{"compound": "Y2Rh2In", "space_group": "Immm", "method": "DFT-PBEsol", "cell volume per atom [Å³/atom]": 20.7}
{"compound": "tetragonal BaFNiP", "space_group": "P4/nmm", "system": "(001) in-plane biaxial strain of +0.8%", "method": "PET-MAD-S 1.6 (machine-learned potential)", "cell volume per atom [Å³/atom]": 18.9}
{"compound": "orthorhombic Ni4SiY", "space_group": "Cmmm", "method": "DFT-r2SCAN", "cell volume per atom [Å³/atom]": 13.3}
{"compound": "tetragonal NiPdPt8", "space_group": "P4/m", "method": "CHGNet 0.3.0 (machine-learned potential)", "cell volume per atom [Å³/atom]": 15.3}
{"compound": "rhombohedral GeSi4Sn3", "space_group": "R3", "method": "MACE-MPA-0 (machine-learned potential)", "cell volume per atom [Å³/atom]": 23.7}
{"compound": "tetragonal As4CdGe2Sn", "space_group": "I-4", "method": "AM05", "cell volume per atom [Å³/atom]": 26.8}
{"compound": "cubic KO3Ta", "system": "+2% strain applied along the [111] axis", "method": "rev-vdW-DF2", "cell volume per atom [Å³/atom]": 12.8, "experiment": "unstrained KO3Ta (Pm-3m): volume = 12.69 Å³/atom (298 K, diffraction)"}
{"compound": "trigonal In3Ni2", "space_group": "P-3m1", "method": "PET-OMat-S (machine-learned potential)", "cell volume per atom [Å³/atom]": 18.2, "experiment": "volume = 17.65 Å³/atom (diffraction)"}
{"compound": "monoclinic Al2Ga2P3Sb", "space_group": "C2", "method": "SG4", "cell volume per atom [Å³/atom]": 22.0}
{"compound": "orthorhombic Al2AsGaIn2N4", "space_group": "Imm2", "method": "DFT-PBEsol", "cell volume per atom [Å³/atom]": 14.2}
{"compound": "tetragonal BaHfN2", "space_group": "P4/nmm", "method": "DFT-PBEsol", "cell volume per atom [Å³/atom]": 17.5}
{"compound": "monoclinic As2Hg3In3PSe3", "space_group": "Cm", "system": "(010) in-plane biaxial strain of +1.5%", "method": "DFT-PBEsol", "cell volume per atom [Å³/atom]": 28.4}
{"compound": "monoclinic ScSrTe4Y", "space_group": "P2/m", "system": "(001) in-plane biaxial strain of +0.8%", "method": "DFT-r2SCAN", "cell volume per atom [Å³/atom]": 36.5}
{"compound": "orthorhombic O4SeTe", "space_group": "C2221", "method": "SevenNet-l3i5+D3(BJ) (machine-learned potential)", "cell volume per atom [Å³/atom]": 14.5, "experiment": "O4SeTe (P1): volume = 15.14 Å³/atom (diffraction)"}
{"compound": "monoclinic Cu5Ni", "space_group": "P2/m", "method": "r²SCAN+rVV10", "cell volume per atom [Å³/atom]": 11.1}
{"compound": "Ti2MoGe2Si4", "space_group": "C222", "method": "DFT-HSE06", "cell volume per atom [Å³/atom]": 14.2}
{"compound": "antiperovskite Mn4N", "system": "pressurized to 3 GPa", "method": "HSE03", "cell volume per atom [Å³/atom]": 13.2, "experiment": "Mn4N (Pm-3m) at ambient pressure: volume = 11.57 Å³/atom (diffraction)"}
{"compound": "trigonal Cu2Hg2MgSr", "space_group": "P-3m1", "method": "DFT (LDA)", "cell volume per atom [Å³/atom]": 20.3}
{"compound": "tetragonal Au2RhZn3", "space_group": "P4/mmm", "method": "MACE-MPA-0 (machine-learned potential)", "cell volume per atom [Å³/atom]": 15.4}
{"compound": "BiSeCl", "space_group": "P63mc", "method": "r²SCAN+D3(BJ)", "cell volume per atom [Å³/atom]": 29.8}
{"compound": "Ti2RhPtZn2", "space_group": "P-6m2", "method": "DFT-r2SCAN", "cell volume per atom [Å³/atom]": 14.6}
{"compound": "tetragonal As2FeIrRb", "space_group": "I-4m2", "method": "HSEsol", "remark": "doubtful: it relaxed to a cell whose proportions differ from the given one's by over 8%", "cell volume per atom [Å³/atom]": 21.3}
{"compound": "rhombohedral Cd3O7Zn4", "space_group": "R3m", "method": "DFT-r2SCAN", "cell volume per atom [Å³/atom]": 13.6}
{"compound": "monoclinic As2AuCs4Cu", "space_group": "C2/m", "method": "DFT-PBEsol", "cell volume per atom [Å³/atom]": 33.9}